Simulation summary

Within DFT-PBE, perovskite KFeF$_3$ (remark: not the ground state) is found to have a volume of 14.3 Å³/atom. Measurements on it find a volume of 13.98 Å³/atom (diffraction).
hexagonal Co$_3$Zn$_2$O$_8$ (P6$_3$mc) was studied in DFT-r2SCAN, where its volume equals 9.8 Å³/atom.
Within MACE-MPA-0 (machine-learned potential), hexagonal ZrSiO$_4$ (P6$_3$mc) is found to have a volume of 24.2 Å³/atom. Experiment gives ZrSiO4 (I41/amd) a volume of 10.99 Å³/atom (diffraction).
Within PET-OMAD-S (machine-learned potential), HfSnSi2O8 (P2) (+1% biaxial strain in the (010) plane) is found to have a volume of 11.1 Å³/atom.
orthorhombic HfReS$_2$Te$_2$ (Imm2) (ε$_{biax}$ = -1% in the (001) plane) was studied in PET-MAD-S 1.6 (machine-learned potential), where its volume equals 24.3 Å³/atom.
rhombohedral Zr$_4$Ti$_2$NbN$_7$ (R$\bar{3}$m) (ε$_{biax}$ = -0.5% in the (0001) plane) was studied in DFT-PBE, where its volume equals 11.2 Å³/atom.
Within DFT-PBEsol, monoclinic GeSi$_2$O$_6$ (C2) (ε$_{biax}$ = +1% in the (001) plane) is found to have a volume of 13.3 Å³/atom.
WMoN2 (Pmm2) was studied in DFT-r2SCAN, where its volume equals 10.2 Å³/atom.
Within PW91, cubic Li$_2$RhGa (F$\bar{4}$3m) is found to have a volume of 13.5 Å³/atom. When it is measured, the volume is 13.72 Å³/atom (diffraction).
WC-type NbN (3 GPa) was studied in DFT-PBE, where its volume equals 10.8 Å³/atom. Experimentally, NbN (P-6m2) at ambient pressure has a volume of 10.44 Å³/atom (diffraction).
tetragonal In$_2$NP (P$\bar{4}$m2) was studied in PBE+D3(BJ), where its volume equals 20.5 Å³/atom.
Within PET-MAD-S 1.6 (machine-learned potential), rhombohedral Sr$_3$W$_2$O$_9$ (R$\bar{3}$c) is found to have a volume of 13.3 Å³/atom.
Within SevenNet-0+D3(BJ) (machine-learned potential), InGa7Se7S (P3m1) is found to have a volume of 25.0 Å³/atom.
Within EAM (force field), AlWMo2 (P2/m) (+0.8% biaxial strain in the (100) plane) is found to have a volume of 16.5 Å³/atom.
rhombohedral GaSc$_3$O$_6$ (R3) was studied in optB88-vdW, where its volume equals 11.4 Å³/atom.
LiNa2SbI6 (P4/m) was studied in PET-MAD-S 1.6 (machine-learned potential), where its volume equals 38.6 Å³/atom.
monoclinic LiNbO$_3$ (C2/m) (ε$_{biax}$ = +1% in the (001) plane) was studied in DFT-PBEsol, where its volume equals 12.2 Å³/atom. Measurements on unstrained LiNbO3 (R3c) find a volume of 10.63 Å³/atom (293 K, diffraction).
Ta6NbC7 (R-3m) was studied in DFT-r2SCAN, where its volume equals 11.2 Å³/atom.
Within DFT-PBE, tetragonal Cd$_2$ZnSe$_3$ (I$\bar{4}$m2) is found to have a volume of 27.6 Å³/atom.
trigonal VSnS$_2$Se$_2$ (P3m1) (ε$_{biax}$ = +2.25% in the (0001) plane) was studied in PBE+D3(BJ), where its volume equals 21.8 Å³/atom.
tetragonal ZrSi$_5$N$_8$ (I$\bar{4}$) was studied in PET-MAD-S 1.6 (machine-learned potential), where its volume equals 10.5 Å³/atom.
Within MACE-MPA-0 (machine-learned potential), tetragonal SbGa$_2$AlP$_4$ (P$\bar{4}$m2) is found to have a volume of 22.7 Å³/atom.
rhombohedral RbLuAsI (R3m) (4 GPa) was studied in DFT-PBEsol, where its volume equals 29.5 Å³/atom.
Within PBE+D3(BJ), hexagonal AlB$_2$N$_3$ (P$\bar{6}$m2) (6 GPa) is found to have a volume of 9.2 Å³/atom.
Within PET-OMat-S (machine-learned potential), CsCl-type MnZn (ε$_{biax}$ = -3.6% in the (001) plane) is found to have a volume of 13.8 Å³/atom. As measured, unstrained MnZn (Pm-3m) has a volume of 14.47 Å³/atom (diffraction).
Within DFT-r2SCAN, orthorhombic Pb$_2$ZrTiO$_6$ (Pmm2) is found to have a volume of 13.8 Å³/atom.
tetragonal Sr$_2$HfPbO$_6$ (P4/mmm) was studied in DFT-PBEsol, where its volume equals 14.4 Å³/atom.
NiCoO2 (R-3m) was studied in DFT-PBE, where its volume equals 9.8 Å³/atom.
monoclinic ordered W$_{0.5}$Mo$_{0.5}$Si$_2$ (C2/m) (ε$_{biax}$ = +0.75% in the (001) plane) was studied in MACE-MPA-0 (machine-learned potential), where its volume equals 13.7 Å³/atom.
Within PET-MAD-S 1.6 (machine-learned potential), tetragonal ZrCuSi$_2$ (P4/nmm) (ε$_{biax}$ = -2% in the (001) plane) is found to have a volume of 15.2 Å³/atom.
Within SevenNet-l3i5 (machine-learned potential), ScAlSiO (R-3m) is found to have a volume of 16.0 Å³/atom.
monoclinic HfTiNb$_2$N$_4$ (P2/m) (ε$_{biax}$ = +0.75% in the (001) plane) was studied in DFT-r2SCAN, where its volume equals 10.7 Å³/atom.